Computed values

- WMo3S2Se6 (P-6m2), Te substituting for S, 1 in 6: LDA calculated widest gap in the density of states around E<sub>F</sub> 0.609 eV, calculated HOMO-LUMO energy gap ΔE<sub>HL</sub> 0.609 eV
- BiSb<sub>3</sub>Te<sub>6</sub>, (010) slab, about 8 Å thick (on the ordered crystal's own axes): HSE06 (remark: doubtful) calculated E<sub>g</sub> (direct) 1.154 eV
- Ag<sub>3</sub>LaSb<sub>2</sub> (P-3m1), neutral La<sub>Ag</sub> defect (6-fold site), 36-atom cell: MS0 (remark: doubtful: the moment doesn't fit the electron count, so bands are partly filled on this k-mesh) total spin magnetic moment of the cell 0.936 Bohr magnetons, largest local magnetic moment (spin contribution) 0.162 Bohr magnetons
- N<sub>5</sub>Nb<sub>2</sub>TiZr<sub>2</sub> (I4mm), C<sub>N</sub> defect (next to 2 Nb and 4 Zr), 1 in 25: HSE06 (remark: doubtful: it includes the strain energy of another functional's geometry) substitution energy 1.22 eV
- Ca<sub>2</sub>InNi<sub>4</sub>Sb<sub>3</sub> (P-4m2), neutral V<sub>Ca</sub> defect, 30-atom cell: r2SCAN+rVV10 DOS within ~0.4 eV of E<sub>F</sub> 0.551 states/eV per atom
- YSc3Cu4 (P4/mmm), Hf substituting for Sc (site 1 of 3), 1 in 12: r2SCAN+SOC DOS within ~0.4 eV of E<sub>F</sub> 0.700 states/eV per atom
- BaPdGe3 (I4mm), (100) surface, 6.8 Å film: HSE06 workfunction 3.64 eV
- MgCdZn3O5 (Cm), neutral Zn vacancy (site 2 of 3), 30-atom cell, from the pure elements: MACE-MPA-0 (machine-learned potential) E<sub>f</sub> 4.66 eV
- Si<sub>7</sub>Sn<sub>5</sub> (Pmm2), neutral V<sub>Si</sub> defect (site 4 of 7), 24-atom cell: LDA total spin magnetic moment of the cell 0.000 Bohr magnetons, largest local magnetic moment (spin contribution) 0.000 Bohr magnetons
- ClO3SeTm (#62): HISS net spin moment 0.33 Bohr magnetons per atom
- wurtzite BP (P6<sub>3</sub>mc): r2SCAN+D4 (remark: doubtful: it includes the strain energy of another functional's geometry) formation enthalpy -0.50 eV/atom [experimental value: BP (phase not stated): formation enthalpy -27.6 kcal/mol, or -0.598 eV/atom (298 K, crystalline, fluorine bomb calorimetry)]
- BiIrSb(100) surface (P2<sub>1</sub>/c), 12.2 Å film: HISS+SOC (remark: doubtful: it includes the strain energy of another functional's geometry) γ<sub>surf</sub> 0.93 J/m2
- Pb<sub>5</sub>Se<sub>4</sub>Te(110) surface (I4/mmm), 12.4 Å film: HSE06 calculated E<sub>g</sub> (direct) 1.289 eV
- zinc-blende GaP (F-43m): PBEsol+SOC calculated widest gap in the density of states around E<sub>F</sub> 1.491 eV, calculated HOMO-LUMO energy gap ΔE<sub>HL</sub> 1.491 eV [experimental value: band gap 2.26 eV (300 K)]
- Al<sub>7</sub>Ti<sub>3</sub>(110) surface (C2/m), 15.0 Å film: LDA workfunction 4.08 eV
- HfPtS<sub>6</sub>Ti (P3m1), neutral S<sub>Pt</sub> defect, 36-atom cell: r²SCAN calculated widest gap in the density of states around E<sub>F</sub> 0.304 eV, calculated HOMO-LUMO energy gap ΔE<sub>HL</sub> 0.093 eV
- S<sub>9</sub>SeSn<sub>5</sub> (P3m1): HSE06+D3(BJ) calculated widest gap in the density of states around E<sub>F</sub> 1.592 eV, calculated HOMO-LUMO energy gap ΔE<sub>HL</sub> 1.592 eV
- Sb<sub>3</sub>Zr<sub>5</sub> (P6<sub>3</sub>/mcm): SCAN+rVV10 DOS within ~0.4 eV of E<sub>F</sub> 0.810 states/eV per atom
- ErPtSb (F-43m): PBEsol net spin moment 0.92 Bohr magnetons per atom
- Cu2In2Sb (C2/m), Ni substituting for Cu, 1 in 12: LDA (remark: doubtful: it includes the strain energy of another functional's geometry) substitution energy -0.41 eV
- Ag<sub>2</sub>CuLiSe<sub>4</sub>Zr (P-42m): PBEsol calculated bandgap 1.19 eV
- B<sub>2</sub>Mg<sub>2</sub>Rh<sub>5</sub>V (P4/mbm), neutral Rh<sub>V</sub> defect, 40-atom cell: r²SCAN (remark: doubtful) total spin magnetic moment of the cell 1.381 Bohr magnetons
- FeCoN2 (P-4m2): TM DOS within ~0.4 eV of E<sub>F</sub> 0.618 states/eV per atom, energy of mixing ΔE<sub>mix</sub> (reference states: CoN and FeN, both in space group F-43m) -18.93 meV per atom
- MnTe<sub>2</sub> (Cmcm), Cr<sub>Mn</sub> defect, 1 in 8: optB88-vdW DOS within ~0.4 eV of E<sub>F</sub> 0.379 states/eV per atom, spin polarization ratio near the Fermi energy -7.86 %, total spin magnetic moment of the cell 0.704 Bohr magnetons, largest local magnetic moment (spin contribution) 3.191 Bohr magnetons